Task: estimate the PET-OMat-S (machine-learned potential) result for Pt$_2$PdNiSi$_4$ [No. 6].
Answer: lowest zone-center optical phonon frequency (negative if imaginary) 52.38 1/cm

Task: estimate the DFT (LDA) result for H4AlNF4 [I4/mcm].
Answer: cell volume per atom 7.7 Å^3/atom
Measurements on H4AlNF4 (P42/mbc) find a volume of 8.12 Å³/atom (diffraction).

Q: What does DFT-PBEsol give for Y$_4$Ti$_3$SnO$_{14}$ [No. 166] ([1$\bar{1}$00], [11$\bar{2}$0] shear strain component = +1.5%)?
A: The energy relative to the unstrained structure is 0.907 meV/atom and the τ is 1.623 GPa.

Q: What does DFT (LDA) give for GeCrTe3 [R-3]?
A: The maximum local spin moment is 3.430 Bohr magnetons.
Experiment gives it an ordered moment of 3 μB (layered van der Waals crystal, ferromagnetic, single crystal, for Cr, 10 K, magnetization).